Simulation summary

Compound, Symmetry, System, Theory, Remark, Result, measured
Cu₂In₃, No. 12, pressure: 5 GPa, r²SCAN, -, distance from indium to the furthest atom in its first coordination sphere 2.716 angstrom; volume change -6.323 %, -
Nb3Co2NiSi3, P3m1, on the lattice of V3Co2NiSi3, PBEsol, -, density of states N(E) averaged over approximately E_F ± 0.2 eV 0.508 states/eV per atom, -
TiSi₄C₅, No. 160, biaxially strained by +1% in the (0001) plane, PBE, -, m_e* 0.88 mₑ, -
Sc₂Sb₂SeSTe₄, No. 44, cell parameters taken from Ga₂Sb₂SeSTe₄, PBEsol, -, average nearest-neighbor distance 2.837 angstrom; average Sc-site bond length (6 nearest neighbors) 2.915 angstrom, -
auricupride (AuCu₃), -, biaxially strained by +1.6% in the (001) plane, BLYP, -, volume 14.4 Å^3/atom, unstrained AuCu3 (Pm-3m): volume 13.08 Å³/atom (diffraction)
Al₂NP, No. 160, biaxially strained by +1% in the (0001) plane, PET-OMat-S+D3(BJ) (machine-learned potential), -, volume 15.0 Å^3/atom, -
Pd₂SeTe, No. 187, biaxially strained by +2% in the (0001) plane, PBE, -, lattice constant a 4.143 angstrom; cell parameter along the c axis 5.614 angstrom; calculated density 8.347 g/cm³; average nearest-neighbor distance 2.769 angstrom; smallest first-neighbour distance of palladium 2.765 angstrom; distance from palladium to the furthest atom in its first coordination sphere 2.840 angstrom, -
SnCSe4, C2/m, -, PBEsol, -, calculated density 5.192 g/cm³; average nearest-neighbor distance 2.155 angstrom; lattice constant a 10.71 angstrom; lattice parameter b 6.356 angstrom; cell parameter along the c axis 8.512 angstrom; interaxial angle β in the conventional cell 99.45 deg, -
Cd₈Se₇Te, No. 12, -, PET-OMAD-S (machine-learned potential), -, volume 23.0 Å^3/atom, -
LaOBiS₂, -, "two-dimensional (2D) nanosheet, biaxially strained in plane by +1.6%", HSE06@PBE, -, theoretical E_g^dir 1.355 eV, -
3C-SiC, F-43m, at 6 GPa, PBEsol+D3(BJ), without LO-TO splitting, highest phonon wavenumber at q = 0 (without LO–TO splitting) 827 cm⁻¹, "SiC (3C (zinc blende), F-43m) at ambient pressure: highest zone-centre phonon 797.5 cm⁻¹ (292 K, FTIR reflectance)"
Al₄P₂AsSb, No. 160, -, PBEsol+D3, -, E_f -0.37 eV/atom, -
W₃MoO₁₂, No. 38, -, PBE+U, -, theoretical E_g^dir 0.501 eV, -
Co₆TiSiGe₅, No. 183, -, PBE, doubtful: it includes the strain energy of another functional's geometry, E_f -0.29 eV/atom, -
TiHfCN, P4/mmm, +2% biaxial strain in the (001) plane, PET-OMat-S (machine-learned potential), -, volume 11.5 Å^3/atom, -
InGa₂P₃, No. 44, "(001) biaxial strain, ε_∥ = +2%, ε_⊥ = 0", HSE06@PBE, -, theoretical E_g^dir 1.799 eV, -